crystal & space group & case & observed & theory & remark & result \\
\hline
Bi3Y4Te & #139 & - & - & r²SCAN+rVV10 & - & minimum plasma energy ħω_p over all directions 3.30 eV; largest plasma energy ħω_p along any direction 3.38 eV; a-axis plasma energy ħω_p 3.38 eV; b-axis plasma frequency 3.38 eV; plasma frequency ωp along c 3.30 eV; Fermi velocity (RMS average) 7.20 10⁵ m/s \\
SnMnNa2S4 & #5 & - & - & r²SCAN+rVV10 & - & total magnetic moment per atom 0.00 μ_B/atom \\
AgBaTeF & #129 & - & - & HSE06 hybrid DFT & - & computed smallest valence-to-conduction band separation at the same k-point 2.51 eV \\
SnY4Te3 & #65 & wavelength: 300, thickness: 10 & - & r²SCAN, for the best-conducting or the mean polarisation & above a zero of ε1 at 1.38 eV that is too damped to count & ħω_p of the lowest plasmon (most conductive polarisation or polarisation average) 16.10 eV \\
PdNbTi2 & #225 & - & - & r2SCAN meta-GGA & - & mean atomic volume 16.0 Å3/atom \\
A15 V3Si (111) surface & - & - & V3Si (A15 (beta-tungsten structure), Pm-3n): work function = 4.4 eV ((001) face, previous measurement quoted) & r2SCAN meta-GGA & - & workfunction 3.94 eV \\
LaAsTe (102) surface & #62 & - & - & r²SCAN+D4 & - & γ_surf 0.81 J/m2 \\
CdBa & #63 & start: r²SCAN & - & G0W0@r²SCAN & - & G0W0 quasiparticle lifetime of electrons 2 eV above the Fermi level 2.33 fs; G0W0 electron inelastic mean free path at 2 eV 1.1 nm; quasihole lifetime at 2 eV from one-shot GW 1.8 fs; hot-hole inelastic mean free path λh at 2 eV from one-shot GW 0.8 nm; G0W0 electron inelastic mean free path at 5 eV 0.5 nm \\
BaAgInSn2 & I4mm & (110) surface & - & r2SCAN meta-GGA & - & γ_surf 0.62 J/m2 \\
Ru3Sr2O10 & #5 & - & - & Boltzmann equation in the hybrid HSE06 & - & relative coherence contribution to the lattice thermal conductivity at 300 K (BTE, HSE06) 17.52 %; HSE06 average phonon linewidth-to-frequency ratio at 300 K 3.5 % \\
Y2O4 & #12 & - & - & Boltzmann transport with scattering in proportion to the density of states (r²SCAN's bands fitted to HSE06's, with spin-orbit coupling) & - & Seebeck coefficient at 600 K and an electron concentration of 10²¹ cm⁻³ with a scattering rate proportional to the density of states -91 μV K⁻¹; p-type Seebeck coefficient S (p = 10²¹ cm⁻³, T = 600 K, τ⁻¹ ∝ DOS) 172 μV K⁻¹ \\
MnCuKSe3 & #11 & - & - & r2SCAN meta-GGA & - & calculated density 4.69 g cm⁻³; energy relative to the most stable decomposition products 16 meV per atom; cohesive energy (E_coh) 3.39 eV per atom; DOS at EF 0.39 per eV per atom \\